Simulation summary

Within DFT-PBEsol, trigonal CMoSiW (space group No. 156) (remark: without LO-TO splitting) is found to have a maximum zone-center phonon frequency (no LO-TO splitting) of 617 1/cm.

CsCl-type ruthenium aluminide (-3% biaxial strain in the (001) plane, other dimensions held) was studied in DFT (r2SCAN), where its near-Fermi-level density of states (DOS, window half-width ≈ 0.2 eV) equals 0.679 states/eV per atom, its Fermi velocity averaged over the Fermi surface equals 6.279 10⁵ m/s, its isotropically averaged Drude plasma energy equals 8.469 eV, its ħω_p,ab equals 8.450 eV, its free-carrier plasma energy in the c direction equals 8.507 eV and its (ρλ)_avg over directions equals 5.334 10⁻¹⁶ Ω m².

Within DFT-PBEsol, orthorhombic N2TaV (space group No. 25) is found to have a lowest optical phonon frequency at Γ (imaginary shown as negative) of 244.4 1/cm.

orthorhombic F5H3Mg4 (space group No. 44) was studied in DFT-PBEsol, where its cell volume per atom equals 10.7 A^3/atom.

Within DFT-PBEsol, cubic BInSc3 (space group No. 221) (on the lattice of Sc3InN) is found to have a near-Fermi-level density of states (DOS, window half-width ≈ 0.2 eV) of 0.933 states/eV per atom, an isotropically averaged Drude plasma energy of 2.917 eV and a (ρλ)_avg over directions of 14.68 10⁻¹⁶ Ω m².

trigonal ordered Mg0.5Zn0.5Se (space group No. 156) (+1% biaxial strain in the (0001) plane) was studied in DFT-PBEsol, where its hole effective mass (harmonic mean over directions) equals 0.331 m_e, its strain energy equals 1.325 meV per atom and its average of the two in-plane principal stresses (tension taken as positive) equals 0.937 GPa.

wurtzite boron nitride (-3.6% biaxial strain in the (10-10) plane) was studied in GW (G0W0 from PBE), where its calculated electronic band gap equals 6.55 eV. Measurements on unstrained BN (phase not stated) find a band gap of 6.4 eV (300 K, indirect).

Within DFT-PBEsol, zinc-blende CdTe (space group F-43m) is found to have a Voigt–Reuss–Hill shear modulus of 14.05 GPa, a VRH Young's modulus of 37.87 GPa, an elastic stiffness constant C11 of 52.70 GPa, an elastic stiffness constant C12 of 35.70 GPa and an elastic stiffness constant C44 of 19.68 GPa. Experiment gives CdTe (F-43m) a shear modulus of 14.2 GPa, a Young's modulus of 36.5 GPa (polycrystal, 298 K, hot-pressed Irtran), a C11 of 56.2 GPa (zinc blende, 77 K), a C12 of 36.1 GPa and a C44 of 20.44 GPa (single crystal, 293 K, ultrasonic).

rock-salt SrS (space group Fm-3m) (+3% biaxial strain in the (111) plane) was studied in PET-MAD-S 1.6+D3(BJ) (machine-learned potential), where its average lattice thermal conductivity at 300 K equals 9.978 W/m-K, its 300 K lattice thermal conductivity (LTC) transverse to the c axis equals 10.11 W/m-K, its κL along the c axis at 300 K equals 9.716 W/m-K and its Tr(κL)/3 at 300 K with zero isotopic mass variance equals 10.04 W/m-K.

cubic SiTa (space group No. 221) was studied in DFT-PBEsol, where its cell volume per atom equals 15.2 A^3/atom.

Within DFT (r2SCAN), PdAuGaSb (space group P3m1) (on the lattice of PdAuSnSb) is found to have a near-Fermi-level density of states (DOS, window half-width ≈ 0.2 eV) of 0.440 states/eV per atom and a Fermi velocity averaged over the Fermi surface of 7.152 10⁵ m/s.

zinc-blende GaAs (space group F-43m) (at 6 GPa) was studied in DFT-PBE, where its cell volume per atom equals 22.2 A^3/atom. Experimentally, GaAs (F-43m) at ambient pressure has a volume of 22.59 Å³/atom (diffraction).

Within DFT (r2SCAN), trigonal C2HfW (space group No. 164) (on the lattice of HfTaC2) is found to have a basal-plane resistivity scaling figure of merit (ρ0λ) of 15.66 10⁻¹⁶ Ω m² and a ρ0 × λ (∥ c) of 16.03 10⁻¹⁶ Ω m².

Within HSE03, tetragonal ordered Sn0.5Si0.5O2 (space group No. 82) (on the lattice of GeSiO4) is found to have a calculated minimum direct band gap of 5.254 eV.

cubic ordered Al0.75In0.25 (space group No. 221) was studied in PET-OMAD-S (machine-learned potential), where its aggregate shear-wave velocity VS equals 1.958 km/s and its ΘD (elastic) equals 248.3 K.

vacancy-ordered double perovskite Cs2SnCl6 (space group Fm-3m) (-1% biaxial strain in the (001) plane) was studied in DFT-PBEsol, where its me* equals 0.54 m_e.

Within DFT-PBE, rhombohedral CHf2N (space group No. 160) is found to have a cell volume per atom of 15.2 A^3/atom.

cubic BaPb3Se4 (space group No. 221) was studied in DFT-PBE, where its double refraction (ne − no) equals 0.000.

Within DFT-PBEsol, trigonal magnesium germanium nitride (MgGeN2) (space group No. 156) (-0.75% biaxial strain in the (0001) plane) is found to have a cell volume per atom of 11.8 A^3/atom.

tetragonal AgRu3 (space group No. 123) was studied in DFT-PBEsol, where its B0 equals 250 GPa.

Within SevenNet-0 (machine-learned potential), tetragonal AlGa2N2P (space group No. 119) is found to have a B0 of 109 GPa.

TiCuAl (space group I4mm) was studied in DFT (r2SCAN), where its lowest optical phonon frequency at Γ (imaginary shown as negative) equals 188.9 1/cm.

Within DFT-PBEsol, Ta3NbC4 (space group P4/mmm) is found to have a density ρ of 12.93 g/cm3, an average nearest-neighbor distance of 2.213 Å, a cell parameter a of 3.144 Å, a lattice constant c of 8.879 Å and an avg. NN distance at the Nb site (6 neighbors) of 2.225 Å.

perovskite KTO (-2.4% biaxial strain in the (001) plane) was studied in DFT (r2SCAN), where its density ρ equals 7.256 g/cm3, its average nearest-neighbor distance equals 2.125 Å, its min. Ta–1NN distance equals 1.950 Å, its longest Ta–X distance (X = first-shell neighbor) equals 2.016 Å and its (001) out-of-plane strain equals 0.922 %. In the lab, unstrained KTaO3 (cubic perovskite, Pm-3m) shows a density of 7.022 g/cm³ (calculated from crystal structure).

rock-salt hafnium carbide (+4.5% shear strain between [001] and [110]) was studied in DFT-PBEsol, where its average nearest-neighbor distance equals 2.304 Å, its min. Hf–1NN distance equals 2.304 Å and its longest Hf–X distance (X = first-shell neighbor) equals 2.304 Å.

Within DFT-PBEsol, B1 barium oxide is found to have a B0 of 78 GPa. When it is measured, the bulk modulus is 66.2 GPa (halite, 298 K, isothermal, K' fixed at 5.7).

Within DFT-PBEsol, CuLaO2 (space group C2/m) is found to have a Voigt–Reuss–Hill shear modulus of 27.05 GPa, a VRH Young's modulus of 74.99 GPa, a maximum zone-centre vibrational frequency of the computational cell of 648.6 1/cm, a VRH Poisson's ratio of 0.386, a polycrystalline longitudinal elastic wave velocity vl of 5.152 km/s and an aggregate shear-wave velocity VS of 2.217 km/s.

Pt2Al3 (space group P-3m1) was studied in DFT (LDA), where its cell volume per atom equals 15.5 A^3/atom.

Within PET-OMat-S (machine-learned potential), β′-AgMg is found to have a cell volume per atom of 18.5 A^3/atom. Measurements on AgMg (Pm-3m) find a volume of 17.64 Å³/atom (diffraction).

alpha-tin (space group No. 227) (at 2 GPa) was studied in DFT-PBEsol, where its near-Fermi-level density of states (DOS, window half-width ≈ 0.2 eV) equals 0.051 states/eV per atom, its Voigt–Reuss–Hill shear modulus equals 21.95 GPa, its VRH Young's modulus equals 57.62 GPa, its elastic stiffness constant C11 equals 71.75 GPa, its elastic stiffness constant C12 equals 40.95 GPa and its elastic stiffness constant C44 equals 27.83 GPa. Experimentally, Sn (Fd-3m) at ambient pressure has a C11 of 69 GPa (semiconducting form). Experimentally, Sn (diamond, Fd-3m) at ambient pressure has a C12 of 29 GPa. Experimentally, Sn (gray tin, Fd-3m) at ambient pressure has a C44 of 36.2 GPa. Experimentally, Sn (β (tetragonal), I41/amd) at ambient pressure has a shear modulus of 20.6 GPa. Experimentally, Sn (β, I41/amd) at ambient pressure has a Young's modulus of 49.9 GPa (293 K).

Within MACE-MPA-0 (machine-learned potential), orthorhombic Li2O2Pd (space group No. 71) (-1.5% uniaxial strain along [010]) is found to have a strain energy of 0.890 meV per atom and a uniaxial stress σ (positive in tension) of -1.761 GPa.

Within DFT-PBEsol, zinc-blende aluminum antimonide (+3% uniaxial strain along [110], other dimensions held) is found to have a strain energy of 7.458 meV per atom and a uniaxial stress σ (positive in tension) of 2.757 GPa.